Computed values

| Compound | Space group | Case | experiment | Theory | Remark | Result |
|---|---|---|---|---|---|---|
| cubic aluminum monophosphide | - | (110) facet, d_slab = 5.8 Å | - | DFT (PBE) | - | E_surf 0.95 J/m2 |
| β-Si3N4 | P63/m | neutral N vacancy (site 2 of 2), 28-atom cell | - | DFT (PBEsol) | - | mean outward relaxation of the nearest neighbours around the defect -0.092 angstrom; maximum host-atom displacement Δr_max 0.094 angstrom |
| Si2CGe | #156 | phosphorus substituting for germanium (P_Ge), substitution level 1/9 | - | PET-OMat-S (machine-learned potential) | - | substitution energy -0.94 eV |
| chlorargyrite (silver monochloride) | - | (001) facet, d_slab = 8.4 Å | bulk AgCl (Fm-3m): band gap 3.2 eV (indirect) | DFT (r2SCAN) | - | theoretical energy band gap 1.65 eV |
| alpha-germanium | - | substitutional arsenic dopant (As_Ge), 12.5% As doping | - | DFT (PBEsol) | - | DOS near E_F (about ±0.4 eV) 0.316 states/eV per atom |
| YScInN3 | #156 | neutral native nitrogen interstitial (N_i), cell size N_atoms = 24 | - | DFT (PBEsol) | - | maximum host-atom displacement Δr_max 0.633 angstrom |
| 9R metallic lithium | - | substitutional gold dopant (Au_Li) (site 1 of 2), substitution level 1/48 | - | DFT (PBEsol) | - | DOS near E_F (about ±0.4 eV) 0.461 states/eV per atom |
| WSTe | #164 | atomically thin sheet, 1 ML | - | GLLB-SC | - | theoretical minimum direct band gap 2.083 eV |
| Li2Pd2PtSN8 | #12 | - | - | DFT (PBE) | - | volume 10.9 Å³ per atom |
| Lu2Se3 | Immm | (010) surface, 11.0 Å film | - | DFT (PBEsol) | - | E_surf 0.44 J/m2 |
| CoC2N2S2 | C2/m | sheet, 3 layers | - | rVV10 | - | work function φ 4.95 eV |
| ordered Hf0.5Ti0.5O2 | #12 | neutral hydrogen interstitial (H_i), cell size N_atoms = 36 | Hf0.5Ti0.5O2 (orthorhombic, Pbcn): optical gap 3.42 eV (nanostructure, nanocrystalline sputtered film, allowed indirect transition, optical transmission) | HSEsol | - | theoretical widest DOS gap near the Fermi level E_F 3.677 eV; theoretical HOMO-LUMO energy gap ΔE_HL 1.315 eV; total magnetic moment per cell 1 Bohr magnetons; largest local spin magnetic moment μ_spin 0.603 Bohr magnetons |
| ordered Bi2S1.5Te1.5 | #8 | neutral bismuth antisite on the sulfur site (Bi_S) (site 3 of 3), cell size N_atoms = 30 | - | hybrid DFT (HSE06) | doubtful: a missing or small moment may come from starting with too little spin, or none | theoretical HOMO-LUMO energy gap ΔE_HL 0.000 eV; total magnetic moment per cell 0.000 Bohr magnetons; largest local spin magnetic moment μ_spin 0.000 Bohr magnetons |
| ordered MoS1.5Te0.5 | #8 | atomically thin sheet, layer count 2 | - | r2SCAN+D3(BJ) | - | theoretical energy band gap 1.23 eV |
| AgCu2Sn | #31 | (100) facet, d_slab = 6.7 Å | - | revPBE | doubtful: it includes the strain energy of another functional's geometry | E_surf 0.66 J/m2 |
| ScVSi2 | Pmc21 | (010) surface, 5.0 Å film | - | DFT (PBEsol) | - | DOS near E_F (about ±0.2 eV) 1.314 states/eV per atom |
| ordered Sb2S1.5Se1.5 | #26 | arsenic substituting for selenium (As_Se) (5-fold site), substitution level 1/12 | - | PBE+D3(BJ) | - | unit-cell edge length a 3.913 angstrom; cell parameter along the b axis 11.05 angstrom; unit-cell parameter c 11.33 angstrom; mean dopant-site bond length (CN = 5) 2.930 angstrom; change in cell volume per atom -0.614 % |
| L10 NiZn | - | (110) facet, d_slab = 11.5 Å | - | DFT-LDA | - | E_surf 2.13 J/m2 |
| CrNbO4 (chromium orthoniobate) | #119 | - | - | DFT (PBEsol) | - | net magnetic moment μ 0.49 μB per atom |
| ZrSiC2 | #160 | (11-20) facet, d_slab = 9.9 Å | - | SCAN | doubtful: it includes the strain energy of another functional's geometry | E_surf 1.26 J/m2 |
| ordered Ga0.6Al0.4P0.4As0.6 | #160 | neutral hydrogen interstitial (H_i), cell size N_atoms = 30 | - | DFT (PBE) | - | maximum host-atom displacement Δr_max 0.537 angstrom |
| ordered Ga0.25Al0.75N | #111 | neutral gallium antisite on the aluminum site (Ga_Al) (site 1 of 2), (001)-oriented, in-plane biaxial strain of -3%, supercell size 32 atoms | Ga0.25Al0.75N (alloy, wurtzite, P63mc): band gap 5.25 eV (film, 300 K, deep-UV photoluminescence) | DFT (PBEsol) | - | theoretical widest DOS gap near the Fermi level E_F 3.050 eV; theoretical HOMO-LUMO energy gap ΔE_HL 3.050 eV |
| Hf2Si (dihafnium silicide) | #140 | - | - | DFT-LDA | - | DOS near E_F (about ±0.2 eV) 0.418 states/eV per atom |
| Mg4InSb | #166 | (11-20) facet, d_slab = 9.5 Å | - | DFT (PBEsol) | - | ⟨d_NN⟩ 2.818 angstrom; slab thickness between the outermost nuclei 7.702 angstrom; shortest interatomic distance 2.749 angstrom |